Computed values

ordered La3SbSe1.5S0.5 (#5) | HSEsol | volume 29 Å³/atom
lead oxide Pb2O3 (#14), uniaxial strain ∥ [100]: +3% | r2SCAN | lattice constant a 7.829 Å | lattice constant b 5.629 Å | lattice constant c 7.833 Å | density 9.684 g/cm³ | mean distance to the nearest neighbour 2.187 Å | shortest distance from Pb to its first shell of neighbours 2.130 Å; vs measured: unstrained Pb2O3 (monoclinic, P21/c): density = 10.05 g/cm³
In3GaN2Sb2 (Cm) | HSE12s | density of states within about 0.4 eV of the Fermi level 0.115 states/eV per atom
Lu2AsO2 (#139) | HSE06 | density of states within about 0.2 eV of the Fermi level 0.119 states/eV per atom
indium gallium aluminum antimonide InGa2Al3Sb6 (#156) | MACE-MPA-0 (machine-learned potential) | volume 31 Å³/atom
ordered Al2Hf0.5Ti0.5O5 (#38) | r2SCAN | hole mass (harmonic mean over directions) 1.066 m_e | highest zone-centre vibration of the computed cell 878.5 cm⁻¹
TaPt8 intermetallic (#139) | rev-vdW-DF2 | calculated band gap 0.0 eV
AgBC4N4 (P-43m) | HSE06 | volume 19 Å³/atom
BaTiF6 (R-3m), +2.4% uniaxial strain along [11-20], other dimensions held | G0W0+BSE | binding energy of the lowest direct exciton 3.097 eV | energy of the lowest bright exciton 6.219 eV | refractive index at 589 nm with excitons 1.599
barium tin iodide BaSn2I6 (#166) | optB88-vdW | mean electron mass 0.39 m_e
Hg3MgS2Se2 (Cmm2) | r2SCAN | mean electron mass 0.06 m_e
hafnium tantalum niobium germanide HfTaNb2Ge2 (#107) | PET-MAD-S 1.6 (machine-learned potential) | lowest optical phonon at the zone centre (negative if imaginary) 77.71 cm⁻¹
W4Cu intermetallic (#139) | HSE06 | calculated band gap 0.0 eV
TiPt2Ge3 (Pm) | r2SCAN | density 10.72 g/cm³ | mean distance to the nearest neighbour 2.499 Å | lattice constant b 3.784 Å | β of the conventional cell 114.0 ° | mean distance from the Ti site to its 7 nearest neighbours 2.695 Å
Cs2SnBrI3 (Immm) | LDA | mean electron mass 0.11 m_e
zinc sulfide ZnS (#160) | PET-OMAD-S (machine-learned potential) (remark: without LO-TO splitting) | top optical phonon 336 cm-1; vs measured: ZnS (F-43m): highest zone-centre phonon = 278 cm⁻¹ (at 16 K, by Raman scattering)
B2 CoFe | PET-OMat-S (machine-learned potential) | volume 11 Å³/atom; vs measured: volume = 11.66 Å³/atom (diffraction)
BeZn3Se3Te (#156) | PET-MAD-S 1.6 (machine-learned potential) | energy of formation -0.7 eV/atom
Nb5MoC3N3 (#156) | HSE06 | energy of formation -0.8 eV/atom
ordered Cd0.6Hg0.4Se0.4Te0.6 (#160) | HSE06 | calculated smallest direct gap 0.232 eV
ScSO (Cm) | SevenNet-0 (machine-learned potential) (remark: doubtful: the cell and its end members may not have kept one structure) | energy of mixing from ScO2 and ScS2 in the C2/m structure 2.789 meV/atom
AgNi3Al4 (Cmmm) | r2SCAN | electron-phonon coupling constant λ 0.316 | electrons' mean free path at 300 K 12.15 nm
La2NiZn (Amm2), at 3 GPa | OFR2 | density of states within about 0.2 eV of the Fermi level 1.015 states/eV per atom | mean Fermi velocity 2.457 10⁵ m/s
BiSF (#186) | HSE06 | calculated band gap 2.4 eV
Ti4ZrV3C4 (R3m) | r2SCAN | calculated band gap 0.0 eV
alpha-PbO2-type SnO2 (#60), +1.6% equibiaxial strain in (001) | PBEsol | energy relative to the unstrained cell 5.567 meV/atom | mean in-plane stress, positive in tension 4.557 GPa
Cd2Zn3S3Se2 (R3m) | r2SCAN (remark: without LO-TO splitting) | top optical phonon 335 cm-1
Sc2AlN3 (Immm), -1% uniaxial strain along [001] | PBEsol | energy relative to the unstrained cell 1.456 meV/atom | uniaxial stress, positive in tension -4.359 GPa
Zr2Se (P63/mmc) | r2SCAN+SOC (remark: doubtful: it includes the strain energy of another functional's geometry) | energy of formation -1.0 eV/atom
Hf3C2N (#164) | r2SCAN (remark: without LO-TO splitting) | top optical phonon 660 cm-1
MnCo (Pm-3m), +3.6% biaxial strain in the (110) plane | HSE06 (remark: doubtful) | energy relative to the unstrained cell -3.718 meV/atom | mean in-plane stress, positive in tension 3.450 GPa
ordered Cs0.5K1.5AuBi (#6) | AM05 | energy of mixing from Cs2AuBi and K2AuBi in the Cmcm structure 8.976 meV/atom